formula; symmetry; case; functional; remark; calculated electronic band gap [eV]; experimental value
ordered W0.75Mo0.25Se2; P-6m2; +0.5% equibiaxial strain in (0001); PBEsol; -; 0.75; -
ScTiBe2Si2; P-3m1; external pressure of 4 GPa; PBEsol; -; 0.00; -
TlBr; Fm-3m; on the lattice of TlI; HSE06; -; 3.31; unstrained TlBr (Pm-3m): band gap = 2.68 eV
ordered In0.5Ga0.5Sb; P3m1; +2% equibiaxial strain in (0001); HSE06; doubtful: the step to a band edge, which was taken from another method's bands, may not hold here; 0.00; unstrained In0.5Ga0.5Sb (alloy, F-43m): band gap = 0.43 eV
alpha-Sb2O3; -; -; rev-vdW-DF2; -; 2.92; band gap = 4.2 eV (senarmontite)
trigonal Te; -; -; PBEsol; -; 0.00; band gap = 0.33 eV (bulk)
TiSi3O8; Cmmm; -; PBE; -; 1.83; -
Ga2HgS4; P-42m; -; GW (G0W0@PBE); -; 1.95; Ga2HgS4 (defect chalcopyrite, I-4): band gap = 2.84 eV (298 K)
SnHfS4; P3m1; on the lattice of SnPtS4; HSE06@PBE; -; 1.42; -
ordered CoPtGe0.5Si1.5; Pm; -; r2SCAN; -; 0.00; -
CaBiI; Fmmm; -; PBE; -; 0.00; -
ordered In0.5Ga0.5N; P3m1; uniaxial strain ε = -1.2% along [0001]; AM05; -; 0.41; In0.5Ga0.5N (alloy, wurtzite, P63mc): band gap = 1.75 eV (film, 295 K, optical absorption)
NbTiCN; R3m; in the unit cell of ZrNbCN; PBE; -; 0.00; -
SbNbO4; Pnna; -; PBE; -; 2.57; SbNbO4 (Pna21): band gap = 3.12 eV (powder)
WCS; C2/m; at 7.5 GPa; r2SCAN; -; 0.00; -
GaYScN3; P3m1; -; HSE06; -; 1.81; -